Computed values

* LiGa$_2$ (Fm$\bar{3}$m): PBE elastic tensor component C$_{44}$ 8.87 GPa, ν (Hill average) 0.406, polycrystalline longitudinal elastic wave velocity v$_l$ 3.150 km/s, transverse sound velocity v$_t$ of the polycrystalline aggregate 1.256 km/s, θ$_D$^el 161.8 K
* InAuPtSn (P3m1): PET-MAD-S 1.6 (machine-learned potential) K$_0$ 89 GPa
* magnesium germanium nitride (R$\bar{3}$m): PBEsol static k value 22.0
* WMoN$_2$ (Imm2): PET-MAD-S 1.6 (machine-learned potential) enthalpy of formation -0.31 eV per atom
* ZrNi$_2$Si$_2$ (Fmmm): PBEsol lattice parameter a 5.281 angstrom, b-axis lattice constant 5.280 angstrom, lattice constant c 9.628 angstrom, D$_{calc}$ 6.550 g cm⁻³, mean distance to the closest neighbouring atom 2.374 angstrom, avg. distance from Zr to its 16 NNs 2.965 angstrom
* lithium nitrate (R$\bar{3}$c): PBEsol lattice parameter a 4.688 angstrom, lattice constant c 14.89 angstrom, D$_{calc}$ 2.424 g cm⁻³, mean distance to the closest neighbouring atom 1.435 angstrom, shortest O–X distance (X in the first shell) 1.260 angstrom, maximum distance from O to its first-shell neighbors 1.260 angstrom; vs measured: a = 4.68, c = 15.23 Å (G0_1 type), density 2310 kg/m³, or 2.31 g/cm³ (solid near melting temperature)
* hexagonal rhenium diboride: PBE atomic volume 9.2 Å³/atom; vs measured: volume 9.08 Å³/atom (diffraction)
* aluminum, (110) biaxial strain, ε$_∥$ = +1%, ε$_⊥$ = 0: PBEsol EPC constant λ 0.435, electron mean free path at 300 K 21.43 nm; vs measured: unstrained Al (Fm-3m): electron–phonon coupling constant 0.39 (crystalline state)
* HfMoC (R3m): PBEsol lowest optical-branch frequency at the BZ center (negative for an imaginary mode) 164.0 1/cm
* zinc silicon nitride (R3m), under biaxial strain of +0.75% in the (0001) plane: SevenNet-l3i5+D3(BJ) (machine-learned potential) ΔE vs. the undeformed cell 1.493 meV atom⁻¹, average in-plane normal stress (+ tensile, − compressive) 3.020 GPa
* NaMgAs (P4/nmm): LDA atomic volume 21.8 Å³/atom; vs measured: volume 23.26 Å³/atom (diffraction)
* T2-MgAl$_2$C$_2$: GW (G0W0 from PBE) calculated band gap 2.42 eV
* SnZnSe2 (P-4m2): PET-MAD-S 1.6 (machine-learned potential) enthalpy of formation -0.40 eV per atom
* CaGaN (P4/nmm): PBEsol near-Fermi-level density of states (DOS, window half-width ≈ 0.2 eV) 0.145 states/eV per atom, ħω_p (directional average) 4.159 eV, ħω_p,ab 4.859 eV, bare c-axis plasma frequency ω$_p$,c 2.160 eV, ρ × λ (directional average) 24.74 10⁻¹⁶ Ω m², ρ$_{0λ}$ within the basal plane 18.62 10⁻¹⁶ Ω m²
* AlB2-type magnesium diboride (P6/mmm), uniaxial [0001] strain of -1.6%: vdW-DF-cx near-Fermi-level density of states (DOS, window half-width ≈ 0.2 eV) 0.235 states/eV per atom, average band velocity magnitude at E$_F$ 8.356 10⁵ m/s, ΔE vs. the undeformed cell 2.318 meV atom⁻¹, uniaxial stress σ (positive in tension) -4.776 GPa
* B2 RuGa (Pm$\bar{3}$m): PET-MAD-S 1.6 (machine-learned potential) polycrystalline longitudinal elastic wave velocity v$_l$ 5.245 km/s, transverse sound velocity v$_t$ of the polycrystalline aggregate 2.703 km/s, θ$_D$^el 378.7 K
* delafossite CuGaO2 (R-3m), +2% biaxial strain in the (0001) plane, other dimensions held: LDA calculated band gap 1.01 eV; vs measured: unstrained CuGaO2 (R-3m): band gap 2.55 eV (powder, optical absorption)
* WMoC (P3m1): r2SCAN enthalpy of formation -0.05 eV per atom
* silicon: PBEsol (remark: without LO-TO splitting) highest phonon wavenumber at q = 0 (without LO–TO splitting) 508 1/cm; vs measured: highest zone-centre phonon 520 cm⁻¹ (Raman scattering)
* Y$_4$BiAs$_3$ (Pm$\bar{3}$m): PET-OMAD-S (machine-learned potential) enthalpy of formation -1.37 eV per atom
* CrB-type vanadium monoboride (Cmcm): LDA (VWN) calculated band gap 0.00 eV; vs measured: band gap 0 eV (metallic, no gap)
* rock salt nickel hydride: PBE atomic volume 6.4 Å³/atom
* NbMo$_2$CN$_2$ (P$\bar{6}$m2): PBEsol bulk resistivity at room temperature 14.2 μΩ cm
* LiGa3 (Pm-3m): PBEsol near-Fermi-level density of states (DOS, window half-width ≈ 0.2 eV) 0.337 states/eV per atom, average band velocity magnitude at E$_F$ 12.66 10⁵ m/s, polycrystalline shear modulus in the Voigt-Reuss-Hill approximation 23.44 GPa, polycrystalline Young's modulus (Hill) 61.50 GPa, elastic tensor component C$_{11}$ 95.07 GPa, elastic tensor component C$_{12}$ 34.10 GPa
* HfWSi (P3m1): PBEsol elastic tensor component C$_{13}$ 147.6 GPa, elastic tensor component C$_{33}$ 257.6 GPa, elastic tensor component C$_{44}$ 87.89 GPa, ħω_p (directional average) 3.524 eV, ħω_p,ab 3.780 eV, bare c-axis plasma frequency ω$_p$,c 2.947 eV
* YC6 (Pm-3m): LDA atomic volume 8.6 Å³/atom
* NaYS2 (R-3m): LDA (remark: without LO-TO splitting) highest phonon wavenumber at q = 0 (without LO–TO splitting) 278 1/cm; vs measured: highest zone-centre phonon 279 cm⁻¹ (powder, Raman)
* fluorite-type PtGa$_2$ (Fm$\bar{3}$m): PBEsol bulk resistivity at room temperature 11.1 μΩ cm; vs measured: resistivity 19.05 μΩ cm (single crystal, 293 K, four-probe)
* CdMgS$_2$ (P3m1): PET-MAD-S 1.6 (machine-learned potential) enthalpy of formation -1.25 eV per atom
* CaNi$_2$Si$_2$ (I4/mmm): PBEsol (remark: without LO-TO splitting) highest phonon wavenumber at q = 0 (without LO–TO splitting) 361 1/cm
* IrCu (P$\bar{6}$m2): PET-MAD-S 1.6 (machine-learned potential) lowest optical-branch frequency at the BZ center (negative for an imaginary mode) 111.5 1/cm
* 2H-tin disulfide, (0001) biaxial strain, ε$_∥$ = +1%, ε$_⊥$ = 0: PET-MAD-S 1.6+D3(BJ) (machine-learned potential) ΔE vs. the undeformed cell 2.471 meV atom⁻¹, average in-plane normal stress (+ tensile, − compressive) 1.692 GPa